Computed values

crystal, symmetry, system, observed, functional, result
HfPt2S6, #12, "two-dimensional crystal, number of layers: 1", -, PET-MAD-S 1.6+D3(BJ) (machine-learned potential), energy of cleavage 0.42 J m-2
MoTa2W2(010) surface, #42, 9.1 Å thick layer, -, GGA-PBEsol, average nearest-neighbor distance 2.713 angstrom; vertical distance between the film's topmost and bottommost nuclei 6.908 angstrom; min. internuclear distance 2.688 angstrom
Ge2Ni3PdSi2, #6, "Bi substituting for Ge (Bi_Ge) (next to 2 Ge, 4 Ni and 2 Pd), 12.5% Bi doping", -, r²SCAN, average DOS within approximately ±0.4 eV of the Fermi level 0.313 states/eV per atom
CMoV(100) surface, #119, 8.3 Å thick layer, -, PET-OMAD-S (machine-learned potential), surface formation energy 2.34 J m-2
AlAsInP, #25, "neutral antisite P on the As sublattice (P_As), supercell of 32 atoms", -, GGA-PBEsol, calculated largest E_g near the Fermi energy 1.053 eV; calculated energy gap between occupied and unoccupied states 1.053 eV
Mg3ZnSe3Te, P1, -, -, PET-OMat-S+D3(BJ) (machine-learned potential), arithmetic mean of the Voigt and Reuss shear moduli 15.35 GPa; aggregate Young's modulus Y (VRH) 41.56 GPa; ω_max(Γ) of the simulation cell 318.5 cm-1; mixing energy relative to Zn4Se3Te and Mg4Se3Te in the Cm structure -0.758 meV/atom; VRH Poisson's ratio 0.354; polycrystalline longitudinal elastic wave velocity v_l 4.163 km s⁻¹
Tl3AsSe3, R3m, -, volume 28.50 Å³/atom (diffraction), PET-MAD-S 1.6 (machine-learned potential), volume per atom 30.5 A^3/atom
CoMo2Ni(110) surface, #47, 6.5 Å thick layer, -, LDA, surface formation energy 3.07 J m-2